A Zr substitutional on Ti in TiV3In2C2 (P3m1, No. 156) (1/4 substitution) was studied in DFT (PBEsol), where its density of states within about 0.4 eV of the Fermi level equals 0.612 states/eV per atom.
The (10-10) surface of CaCuAs (P-62m) (17.5 Å film) was studied in r2SCAN meta-GGA, where its surface energy equals 1.02 J/m2.
A neutral Ga-site vacancy (6-fold site) in Pt6Ga8Si (R-3, No. 148) (supercell size: 30 atoms, reference: pure elements) was studied in N12 (remark: doubtful: it includes the strain energy of another functional's geometry), where its defect formation energy equals 1.18 eV.
A neutral Cu-site vacancy in AuCu2InS4 (I-42m, No. 121) (periodic cell with 32 atoms) was studied in HSE06 hybrid DFT (remark: doubtful: the average over energy may be far from the value at the Fermi level itself, and can even change the other way), where its density of states within about 0.4 eV of the Fermi level equals 0.490 states/eV per atom.
Within SOGGA, a Hf substitutional on Mo in A15 Mo3Sn (Pm-3n, No. 223) (1/24 substitution) is found to have a substitution energy of -0.72 eV.
A Ge substitutional on Cu in Cu2Al3 (P-3m1, No. 164) (1/12 substitution) was studied in r2SCAN meta-GGA, where its density of states within about 0.4 eV of the Fermi level equals 0.251 states/eV per atom.
Mg2GaIn3O8 (R3m, No. 160) was studied in WC, where its calculated band gap equals 1.33 eV.
An Ag substitutional on Au in LaAu2ZnGa (I-4m2, No. 119) (1/10 substitution) was studied in GAM (remark: doubtful: it includes the strain energy of another functional's geometry), where its substitution energy equals 0.64 eV.
Within GAM, Ru3Rh4Co7 (P3m1) (remark: doubtful: it includes the strain energy of another functional's geometry) is found to have an energy of formation of 0.11 eV/atom.
the Hf2CuIn(1 0 0) surface (I4/mmm, No. 139) (slab thickness = 4.4 Å) was studied in r2SCAN meta-GGA, where its ionization energy equals 4.09 eV.
An In substitutional on Ge in Ba2GeP2 (P21/c, No. 14) (1/8 substitution) was studied in DFT (PBEsol), where its substitution energy equals 0.76 eV.
Within optPBE-vdW, neutral antisite Fe on the Si sublattice in Mn4Fe2GeSi (P-4m2, No. 115) (periodic cell with 32 atoms) (remark: doubtful) is found to have a density of states within about 0.4 eV of the Fermi level of 0.798 states/eV per atom, a spin polarisation near the Fermi level of 59.94 %, a net spin moment of the cell of 20.01 μB and a largest spin moment on one atom of 2.769 μB.
A neutral W-site vacancy (site 2 of 2) in W2VReS8 (Pmm2, No. 25) (periodic cell with 24 atoms) was studied in r²SCAN+D3(BJ), where its mean outward shift of the defect site's first shell of neighbours equals 0.006 Å and its largest shift of a host atom equals 0.091 Å.
Nb substituting for Ta in TaO2F (Imma) (1 in 8) was studied in DFT (PBEsol), where its substitution energy equals 0.65 eV.
PtPd3Ni4 (C2/m) was studied in r2SCAN meta-GGA (remark: doubtful: the average over energy may be far from the value at the Fermi level itself, and can even change the other way), where its spin polarisation near the Fermi level equals -69.14 %.
Measurements on undoped CrSbS3 (Pnma) find a band gap of 0.9 eV (resistivity against temperature). A Br substitutional on S (next to 2 Cr and 1 Sb) in CrSbS3 (Pnma, No. 62) (1/24 substitution) was studied in HSE06 hybrid DFT (remark: doubtful: the moment doesn't fit the electron count, so bands are partly filled on this k-mesh), where its calculated widest gap near the Fermi level equals 1.319 eV, its calculated gap between filled and empty levels equals 0.000 eV, its net spin moment of the cell equals 24 μB and its largest spin moment on one atom equals 3.085 μB.
Within r2SCAN meta-GGA, a Te substitutional on As in TaNb5AsP5 (P1, No. 1) (1/4 substitution) is found to have a lattice constant a of 3.361 Å, a lattice constant b of 3.370 Å, a lattice constant c of 17.48 Å, a mean distance from the doped site to its 6 nearest neighbours of 2.696 Å and a change in volume per atom of 0.930 %.
Within r²SCAN+rVV10, Mo substituting for Nb (site 1 of 2) in Nb3Ni5Sb5 (C2) (1 in 6) is found to have a substitution energy of 1.62 eV.
Hf4FePt (P4/mcc, No. 124) was studied in HSE06 hybrid DFT, where its density of states within about 0.4 eV of the Fermi level equals 0.668 states/eV per atom.
As substituting for P in Sr2CaP2O8 (R-3m) (1 in 8) was studied in PET-OMat-S (machine-learned potential), where its substitution energy equals 4.23 eV.
Within r2SCAN meta-GGA, Y3Rh2Sn (P4/mmm) is found to have an energy of formation of -0.83 eV/atom.
Within MACE-MPA-0 (machine-learned potential), ScTaN2O (Ima2, No. 46) (remark: doubtful) is found to have an energy of formation of -1.93 eV/atom.
Mg7Sc (I4/mmm, No. 139) was studied in r2SCAN meta-GGA, where its density of states within about 0.4 eV of the Fermi level equals 0.510 states/eV per atom.
Within r2SCAN meta-GGA, Cu substituting for Cd (site 2 of 2) in CdZnO2 (Cm) (12.5% Cu) is found to have a lattice constant a of 11.15 Å, a lattice constant b of 3.326 Å, a lattice constant c of 5.959 Å, a mean distance from the doped site to its 4 nearest neighbours of 1.990 Å and a change in volume per atom of -2.300 %.